DFT results

Within HSE06@PBE, a sheet of WMoO6 (Pmn21) (2 layers) is found to have a calculated band gap E_g of 2.81 eV. Within HSE06@PBE, the zinc-blende BN(110) surface (film thickness 5.1 Å) is found to have a valence band maximum below the vacuum level of 7.43 eV. Within GGA-PBE, rock-salt ZrC (Fm-3m) is found to have a V/N of 13.0 Å^3/atom. As measured, it has a volume of 12.98 Å³/atom (298 K, diffraction). Ge2 Sb2 Se5 (P-3m1) was studied in r²SCAN+rVV10, where its V/N equals 24.9 Å^3/atom. the rock-salt SnSe(001) surface (film thickness 9.0 Å) was studied in GGA-PBEsol, where its calculated band gap E_g equals 0.24 eV. Measurements on bulk SnSe (Pnma) find a band gap of 0.9 eV (indirect). Within LDA, the (110) surface of xenotime YPO4 (I41/amd) (12.2 Å film) is found to have a valence band maximum below the vacuum level of 7.64 eV. La1 Nb1 O3 Pb2 S3 (Pmm2) was studied in PBE0@PBE, where its calculated band gap E_g equals 3.28 eV. Neutral V_Co in Co1 Ni1 Si4 (P4/mmm) (24-site supercell, all Δμ = 0 relative to the elemental phases) was studied in PET-OMat-S (machine-learned potential), where its defect formation energy equals 2.96 eV. A freestanding sheet of ordered SnTe0.25S0.75Se (P3m1) (1 monolayer) was studied in HSE06@PBE, where its valence band maximum below the vacuum level equals 6.40 eV. A sheet of Mo2S3Te was studied in LDA, where its valence band maximum below the vacuum level equals 5.68 eV. The (001) surface of TiO2(B) (film thickness 6.3 Å) was studied in LDA, where its electron affinity (EA) equals 4.81 eV. In the lab, TiO2 (rutile, P42/mnm) shows an electron affinity of 4 eV. the Bi1 Na1 S2(010) surface (Fdd2) (film thickness 8.7 Å) was studied in HSE06@PBE, where its valence band maximum below the vacuum level equals 5.03 eV. Within GGA-PBEsol, In2 N6 Sc3 Y1 (C2/m) is found to have a V/N of 12.2 Å^3/atom. Within r²SCAN+D4, the L12 MgAg3(111) surface (Pm-3m) (film thickness 7.1 Å) (remark: doubtful: it includes the strain energy of another functional's geometry) is found to have a surface energy per unit area of 1.07 J m⁻². Within GGA-PBEsol, a neutral C interstitial in MgAl3B8 (Pmmm) (48-atom cell) is found to have a largest displacement of a host atom of 0.741 Å. A freestanding sheet of In3 S1 Se1 Te1 was studied in GGA-PBEsol (remark: doubtful), where its electron affinity (EA) equals 4.48 eV. Ba2 Co1 H6 O6 (P2_1/c) was studied in GGA-PBE, where its largest atomic spin magnetic moment equals 2.436 Bohr magnetons. Within r²SCAN+D3(BJ), Bi1 Sb1 Se2 Te1 (Cm) is found to have a calculated largest eigenvalue gap in the neighborhood of the Fermi level of 0.731 eV and a calculated HOMO-LUMO energy gap ΔE_HL of 0.731 eV. Measurements on Bi1 Sb1 Se2 Te1 (tetradymite solid solution, R-3m) find a band gap of 0.3 eV (77 K, scanning tunneling spectroscopy). Within GGA-PBE, a neutral O vacancy (6-fold site) in hexagonal La2O3 (P-3m1) (under +1.5% of biaxial strain in the (0001) plane, 30-atom cell, La-rich) (remark: doubtful: it includes the strain energy of another functional's geometry) is found to have a defect formation energy of 0.53 eV. Within GGA-PBEsol, the (11-20) surface of MgZr (R-3m) (10.6 Å film) is found to have a surface energy per unit area of 1.46 J m⁻². Ag1 Bi1 K2 (Cmcm) was studied in GGA-PBE, where its m_h* (harmonic average over directions) equals 1.260 m_e, its polycrystalline shear modulus in the Voigt-Reuss-Hill approximation equals 8.07 GPa, its modulus of elasticity (Hill average) equals 20.67 GPa, its Poisson's ratio from the Hill-averaged bulk and shear moduli equals 0.280, its longitudinal acoustic velocity (polycrystalline average) equals 2.443 km/s and its transverse sound velocity v_t of the polycrystalline aggregate equals 1.351 km/s. the Cl1 Hg2 P3(001) surface (C2/c) (film thickness 11.2 Å) was studied in HSE06@PBE, where its calculated minimum direct band gap equals 0.628 eV. Neutral Hg_i in Ba1 Hg1 (Pm-3m) (32-atom simulation cell) was studied in GGA-PBEsol, where its N(E) within ~0.4 eV of E_F equals 0.712 states/eV per atom. Within r²SCAN+D3(BJ), the Ba1 S3 Se1(001) surface (P2_1/m) (film thickness 13.6 Å) (remark: doubtful: it includes the strain energy of another functional's geometry) is found to have a surface energy per unit area of 0.31 J m⁻².